First-principles data

Task: estimate the DFT-LDA result for MnTe [No. 194] (remark: not the ground state).
Answer: net magnetic moment 1.70 μB per atom

Q: What does DFT (PBEsol) give for Co9CuSn2 [P-3m1]?
A: The net magnetic moment is 1.03 μB per atom.

Q: What does HSEsol give for Mn5FePt2Ni8 [No. 2] (-2% biaxial strain in the (001) plane)?
A: The net magnetic moment is 1.78 μB per atom.

Q: What does DFT (PBEsol) give for Pd6CoPtNi4 [No. 38]?
A: The net magnetic moment is 0.60 μB per atom.

Task: estimate the DFT (PBEsol) result for RhPt6Ag3 [No. 156].
Answer: net magnetic moment 0.03 μB per atom

Measurements on unstrained MnGe (cubic B20 (FeSi type), P213) find a saturation moment per atom of 1 μB (ceramic, high-field magnetisation).
Q: What does DFT (PBEsol) give for B20 MnGe (+2% biaxial strain in the (111) plane)?
A: The net magnetic moment is 0.96 μB per atom.

Task: estimate the HSE06+D3(BJ) result for Zr2WVS8 [No. 25].
Answer: net magnetic moment 0.08 μB per atom

Q: What does hybrid DFT (HSE06) give for Mn2AlB2 MAB phase [Cmmm] (+2% uniaxial strain along [001], other dimensions held)?
A: The net magnetic moment is 0.20 μB per atom.